Calculated properties

[PBEsol+SOC] L10 TaIr: elastic stiffness c13 = 225.0 GPa, elastic stiffness c33 = 489.9 GPa, elastic stiffness c44 = 149.5 GPa, isotropic Poisson ratio (VRH) = 0.323, isotropic aggregate VP = 4.800 km/s, polycrystalline transverse sound velocity = 2.454 km/s
[r²SCAN] OsGaTl (#107): density of states within about 0.2 eV of the Fermi energy = 0.204 states/eV per atom, Fermi-surface average of vF = 4.943 10⁵ m/s
[r²SCAN] Cs₂SnBr₄I₂ (#139) (remark: doubtful): direction-averaged hole mass mh (harmonic mean) = 1.039 m₀
[GGA-PBEsol] MgSbSe₂I (#12), -0.8% uniaxial strain along [100] (remark: without LO-TO splitting): highest-frequency Γ mode without LO–TO splitting = 272 cm-1
[GGA-PBEsol] TaPt₂ (#63), +1.5% uniaxial strain along [100] (remark: without LO-TO splitting): highest-frequency Γ mode without LO–TO splitting = 172 cm-1
[r²SCAN] Al₄AsTe₃ (#139): V/N = 23.2 A^3/atom
[r2SCAN+D3(BJ)] LaZnAs (P63/mmc): V/N = 22.1 A^3/atom
[GGA-PBEsol] tetragonal GeO₂, +2% uniaxial strain along [001]: V/N = 9.5 A^3/atom; vs expt.: unstrained GeO2 (P42/mnm): volume = 9.26 Å³/atom (diffraction)
[HISS] Fr2GeCl4 (I4/mmm): calculated band gap Eg = 2.61 eV
[GGA-PBEsol] W2N (P63/mmc), +3% biaxial strain in the (10-10) plane: V/N = 12.3 A^3/atom
[r²SCAN] FeNi₂S₄ (#12), on the lattice of FeNi2Se4 (remark: without LO-TO splitting): highest-frequency Γ mode without LO–TO splitting = 282 cm-1
[HSE] LuCo2Ge2 (I4/mmm): density of states within about 0.2 eV of the Fermi energy = 0.224 states/eV per atom
[r²SCAN] RbNa₂Sc₃S₆ (#8): calculated minimum direct band gap = 2.642 eV
[GGA-PBEsol] Sr₃Al₂MoO₉ (#164): direction-averaged hole mass mh (harmonic mean) = 1.085 m₀, shear modulus (VRH average) = 106.3 GPa, Young's modulus (Voigt–Reuss–Hill average) = 264.0 GPa, elastic stiffness c11 = 328.1 GPa, elastic stiffness c12 = 101.1 GPa, elastic stiffness c13 = 84.12 GPa
[HSE] AgCuAl₂ (#160): formation energy from the elements = -0.07 eV per atom
[r²SCAN] Cd2SiO4 (P-3m1): formation energy from the elements = -1.98 eV per atom
[GGA-PBEsol] Zn₃S₂Te (#156): shear modulus (VRH average) = 29.51 GPa, Young's modulus (Voigt–Reuss–Hill average) = 77.05 GPa, elastic stiffness c11 = 112.1 GPa, elastic stiffness c12 = 44.00 GPa, elastic stiffness c13 = 39.37 GPa
[HSE06+D3(BJ)] ZrSn₂S₅Se (#156), +0.8% biaxial strain in the (0001) plane: V/N = 22.3 A^3/atom
[r²SCAN] Sr₃Al₂O₆ (#139): direction-averaged hole mass mh (harmonic mean) = 1.093 m₀
[DFT-LDA] Pr₂Cu₂GeSn (#187): total magnetic moment per atom = 0.69 μ_B/atom
[GGA-PBEsol] Y₂Sc₃AgSe₈ (#160): formation energy from the elements = -1.54 eV per atom
[r2SCAN+D3(BJ)] NaLi₂BrI₂ (#139), at 3 GPa: static dielectric constant ε0 = 9.1
[GW (G0W0@HSE06)] MgO2 (Pa-3), -2% biaxial strain in the (001) plane: calculated band gap Eg = 8.50 eV; vs expt.: MgO2 (Pa-3): optical gap = 4.41 eV (nanostructure, UV-Vis absorption)
[r²SCAN] Y₃Rh₂Ag (#123), +1.5% biaxial strain in the (001) plane, other dimensions held: average in-plane stress (σxx + σyy)/2 (tensile > 0) = 3.030 GPa